[r2SCAN] B5 Er3 O12 [Pmna], (001) surface (remark: may be polar): surface energy = 2.06 J m-2
[an independent-particle absorption spectrum (r2SCAN+rVV10, shifted to HSE06's gap)] Cu4 Se4 Ti1 [I-42m]: calculated blueshift of the optical absorption onset from the electronic band gap = 0.38 eV, birefringence value (Δn) at λ = 589 nm = 0.094, real part of the complex refractive index at 589 nm = 3.65
[r2SCANh] Mg2HgSe3 [Cc]: electronic contribution to the dielectric constant = 5.35, lowest optical phonon frequency ω_opt(Γ) = 30 cm^-1, highest Γ-point phonon frequency including LO–TO splitting = 324 cm^-1
[r2SCAN] B2 C1 Ni2 Y1 [I4/mmm], (114) surface, no spin: work function = 4.03 eV
[an independent-particle absorption spectrum (r2SCAN, shifted to HSE06's gap)] AlGeO3 [P-31m], gap: HSE06, wavelength: 193, thickness: 500: calculated blueshift of the optical absorption onset from the electronic band gap = 0.03 eV, real part of the complex refractive index at 193 nm = 2.19, birefringence value (Δn) at λ = 193 nm = 0.122
[r2SCAN+U with independent particles and r2SCAN+U's gap, at long wavelengths] inverse spinel NiGa2O4 [Imma]: long-wavelength birefringence in the independent-particle approximation = 0.014, long-wavelength refractive index (IPA) = 2.01
[r2SCAN] I1 La1 Pt1 [P-3m1]: calculated electronic band gap = 1.30 eV
[r2SCAN] As1 Ba1 Pd2 Sn1 [P4/nmm]: ΔH_f = -0.80 eV per atom
[HSE06 with spin-orbit coupling] Ge2 S1 Se1 [P21/m]: calculated electronic band gap = 1.11 eV [experimental value: Ge2 S1 Se1 (alloy, Pnma): band gap 1.28 eV (optical absorption)]
[phonons alone in PBEsol, with the spins held in order, at 300 K] Fe3 Ni12 Zn1 [P4/mmm]: electron mean free path due to electron-phonon scattering at 300 K = 54.5 nm, phonon-limited electrical resistivity at 300 K = 3.82 uOhm cm
[G0W0 from r2SCAN] Ga3 Ge1 Ni4 [R3]: hot-electron lifetime at 2 eV (G0W0) = 9.7 fs, G₀W₀ IMFP for 2 eV electrons = 5.9 nm, G₀W₀ IMFP for 5 eV electrons = 2.58 nm, G0W0 hole lifetime at 2 eV = 9.0 fs, hole IMFP at 2 eV (G0W0) = 0.7 nm
[r2SCAN] Li1 O3 Sc2 [Cmmm]: shear modulus = 119 GPa, modulus of elasticity = 291 GPa